Computed values

rock-salt gallium mononitride [Fm-3m, #225] / DFT-PBE / enthalpy of formation: 0.0 eV per atom [experiment: GaN (P63mc): formation enthalpy -160 kJ/mol (298 K, thermochemical tables)]
cobalt monoantimonide [P6_3/mmc, #194], in the CoAs lattice / AM05 / magnetic moment: 0.0 μB/atom
Ga3Tl3S2Se4, nanosheet / HSE06@PBE / electron affinity χ: 4.3 eV
Sn2SiGeO8 [Cmmm, #65], under 2 GPa / DFT (LDA) / hole eff. mass (directional harmonic avg.): 1.385 mₑ